Simulation summary

At the DFT-LDA level, Hg₂SeTe (space group R3m, #160) (on the lattice of Cd2SeTe) shows a calculated energy gap of 0.00 eV.
According to GW (G0W0@r2SCAN), 15R-zinc monosulfide (+3.6% uniaxial strain along [11-20], other dimensions held) has a calculated energy gap of 3.37 eV. When unstrained ZnS (sphalerite, F-43m) is measured, the band gap is 3.6 eV (at Γ).
According to MN15, anhydrous cadmium sulfate (space group Cmcm, #63) (on the lattice of CaSO4) has a calculated energy gap of 7.13 eV.
At the HSE06 hybrid DFT level, Si₅GeS₁₂ (space group C2, #5) shows a calculated energy gap of 3.88 eV.
At the HSEsol level, indium mononitride (space group F4̄3m, #216) (+2% uniaxial strain along [110], other dimensions held) shows a calculated energy gap of 0.30 eV. In experiments on unstrained InN (zincblende, F-43m), the band gap is 0.61 eV (direct).
According to LC-ωPBE, In₆NP₂As₃ (space group P3m1, #156) (+2% biaxial strain in the (0001) plane) has a calculated energy gap of 3.95 eV.
At the TPSS level, WInO4 (space group Cmmm) (+3% biaxial strain in the (001) plane) shows a calculated energy gap of 0.00 eV.
According to HSE06 hybrid DFT, TiMo₂V (space group F4̄3m, #216) has a calculated energy gap of 0.00 eV.
At the HSEsol level, RhBr3 (space group C2/m) (at 1 GPa) shows a calculated energy gap of 2.48 eV.
At the MS-B86bl level, CaAgAsO₄ (space group Cmcm, #63) shows a calculated energy gap of 1.67 eV.
At the HSE06 hybrid DFT level, In2S2Se (space group I41md) shows a calculated energy gap of 2.70 eV.
According to HSE06@PBE, MgZnO₂ (space group R3m, #160) has a calculated energy gap of 3.46 eV. Experimentally, MgZnO2 (alloy, P63mc) has a band gap of 4.5 eV (film).
At the HSE06 hybrid DFT level, V₇Pt (space group Im3̄m, #229) shows a calculated energy gap of 0.00 eV.
At the HSE06 hybrid DFT level, HfTi₂C₃ (space group P3̄m1, #164) (at 5 GPa) shows a calculated energy gap of 0.00 eV.
At the GW (G0W0@PBE) level, SrSnS2 (space group R-3m) shows a calculated energy gap of 1.98 eV.
According to DFT (PBEsol), SrLaCuGa (space group F4̄3m, #216) (on the lattice of CaLaCuGa) has a calculated energy gap of 0.00 eV.